LiGeBO₄ in I4̄
functional: r2SCAN+rVV10
D_calc: 3.71 g/cm^3
formation energy with respect to competing phases: 5 meV per atom
E_coh: 5.64 eV per atom

CaPt (110) in Pm3̄m
functional: GGA-PBE
work function Φ: 3.37 eV

Cu–0.07 at.% Zr alloy (200 nm grain size, Σ5(310) GBs)
functional: PBE activation and segregation energies in a Korhonen-type stress, solute and void model
log₁₀ of the time to failure in hours: 6.40

Gd₄Ru₃Pd (110) in Im3̄m
functional: RPBE
remark: on the GdRu side of (110), nearest to Ru
DFT-RPBE N₂ dissociation barrier starting from the gas-phase molecule: 0.25 eV
DFT-RPBE N₂ dissociation barrier relative to the adsorbed molecule: 1.20 eV
RPBE energy of the N₂ dissociation transition state relative to the gas-phase molecule and clean surface: 0.25 eV
RPBE energy of N₂ fragments coadsorbed on neighboring sites: -1.43 eV

barite-type BaCrO₄
functional: r2SCAN+U
mean atomic volume: 15.4 Å³ per atom
experiment: volume 15.38 Å³/atom (diffraction)

B2 ZrOs (100)
functional: GGA-PBE
surface energy γ: 2.48 J/m²

Na2DyCl5 in P21/c
functional: r2SCAN+rVV10
remark: 4f moments left out
net magnetic moment μ: 0.00 μB/atom

ScInSn in I41/amd
functional: GGA-PBE
net magnetic moment μ: 0.00 μB/atom

BAs doped to 10^18.8 cm⁻³ with beryllium, grown at 900 °C in 10^−3 bar of hydrogen with the anion chemical potential a fraction 0.5 of the way from the anion-poor to the anion-rich limit, and subsequently annealed at 575 °C
functional: r2SCAN
remark: an upper limit
log₁₀(compensating charge density/cm⁻³): 12

alpha-GeTe
functional: HSE
calculated direct band gap: 0.96 eV

Tl2Cu2GeS4 in Pccm
functional: HSE06+D3
calculated direct band gap: 1.29 eV
D_calc: 6.67 g/cm^3
formation energy with respect to competing phases: 32 meV per atom

ThAgAu2 in Pmmn
functional: r²SCAN
net magnetic moment μ: 0.00 μB/atom

WMoO₆ (001) in P1̄
functional: HSE06, with the vacuum from r2SCAN+rVV10
ionisation energy calculated with HSE06: 8.99 eV
depth of the HSE06 conduction band minimum below the vacuum level: 5.86 eV

Ac₂TeO₆ in P321
functional: r²SCAN
mean atomic volume: 15.7 Å³ per atom

KNa2VO4 in I-42m
functional: GGA-PBEsol
net magnetic moment μ: 0.00 μB/atom

Na2Si4O9 in P1
functional: r²SCAN
mean atomic volume: 14.1 Å³ per atom